First-principles data

Task: estimate the rVV10 result for a free-standing 2D crystal of ZrICl (space group C2/m) (1 layer).
Answer: E_vac − E_CBM 3.65 eV

Task: estimate the PBEsol result for HoCo2Si2 (space group I4/mmm) (remark: doubtful).
Answer: electronic DOS in a window of about ±0.2 eV centered on the Fermi energy 1.244 states/eV per atom and spin polarisation in the vicinity of the Fermi level -57.04 %

Q: What does N12 give for Ti3N (space group R-3c)?
A: The electronic DOS in a window of about ±0.4 eV centered on the Fermi energy is 0.861 states/eV per atom.

Task: estimate the AK13 result for Sr2MnZnO2S2 (space group Cm).
Answer: largest local spin magnetic moment μ_spin 4.384 μ_B

Task: estimate the r2SCAN result for Sc2Pt10SbAs (space group I4/mmm).
Answer: volume 16.8 Å^3/atom

Q: What does r2SCAN give for Ni8PdAuSn2 (space group P-1)?
A: The formation energy from the elements is -0.03 eV atom⁻¹.

Q: What does BEEF-vdW give for Te_Se (2-fold site) in a sheet of WSnS2Se2 (25% Te)?
A: The electronic DOS in a window of about ±0.4 eV centered on the Fermi energy is 0.412 states/eV per atom.

Task: estimate the SevenNet-l3i5 (machine-learned potential) result for a neutral Se vacancy (3-fold site) in Mo6SnSe8 (space group R-3) (30-atom cell, from the pure elements).
Answer: E_form 1.87 eV

Task: estimate the r2SCAN result for Nb_Lu in M'-LuTaO4 (space group P2/c) (1 in 4).
Answer: theoretical maximum bandgap in the neighbourhood of the Fermi energy 3.311 eV and theoretical HOMO-LUMO gap 0.525 eV

Q: What does PBEsol give for the (100) facet of Y2Pt2Sn (space group P4/mbm) (3.8 Å film)?
A: The surface energy is 1.49 J m-2.

Task: estimate the r2SCAN result for CaRuB (space group P4/nmm) (remark: doubtful).
Answer: K0 41 GPa

Q: What does PBEsol give for the (110) surface of WRhPt (space group I4mm) (7.8 Å film)?
A: The vacuum work function is 5.05 eV.

Q: What does PBEsol+DMFT give for K2RuBr6 (space group C2/m)?
A: The largest long-lived d-shell local moment in the paramagnetic state is 1.757 μ_B and the largest instantaneous d-electron local moment is 2.148 μ_B.

Task: estimate the GW (G0W0@r²SCAN) result for K4Sr3CdBi4 (space group I-42m).
Answer: theoretical Eg 1.10 eV

Task: estimate the r²SCAN+D3(BJ)-ATM result for a free-standing 2D crystal of Na2ZrCl6 (space group R-3) (1 layer).
Answer: formation energy from the elements -2.13 eV atom⁻¹

Task: estimate the r2SCAN result for Pb_Nb (5-fold site) in BaNb4O6 (space group P4/mmm) (25% Pb).
Answer: electronic DOS in a window of about ±0.4 eV centered on the Fermi energy 0.134 states/eV per atom

Q: What does HSE06 give for Mg8Pd2Sn3 (space group Cmmm)?
A: The electronic DOS in a window of about ±0.4 eV centered on the Fermi energy is 0.266 states/eV per atom.

Q: What does PBEsol give for the (100) facet of SrIrPdGa2 (space group P4/nmm) (6.5 Å film)?
A: The surface energy is 1.14 J m-2.

Task: estimate the PET-OMat-S (machine-learned potential) result for neutral v_Ta in TaMnPt2 (space group P4/mmm) (32-atom cell, from the pure elements).
Answer: E_form 1.75 eV

Q: What does TPSS give for pyrite-type PdN2 (space group Pa-3)?
A: The theoretical HOMO-LUMO gap is 0.076 eV.

Q: What does DD-RSH-CAM give for P_N (site 6 of 6) in Sc2In3GaN6 (space group Cm) (1 in 24)?
A: The theoretical maximum bandgap in the neighbourhood of the Fermi energy is 1.731 eV and the theoretical HOMO-LUMO gap is 1.731 eV.

Q: What does PET-OMAD-S (machine-learned potential) give for the (100) surface of Ti3Ta (space group Imm2) (8.4 Å film)?
A: The surface energy is 2.09 J m-2.

Measurements on U2Ir2In (P4/mbm) find a = 7.596 Å (X-ray diffraction).
Q: What does PBEsol give for U2Ir2In (space group P4/mbm)?
A: The a-axis lattice constant is 7.599 Å, the c-axis length is 3.457 Å, the crystallographic density Dx is 16.22 g/cm^3, the mean nearest-neighbour (NN) spacing is 2.779 Å and the smallest interatomic separation is 2.735 Å.

Task: estimate the HSE06 result for Zn3CoTe4O12 (space group P-1).
Answer: volume 12.3 Å^3/atom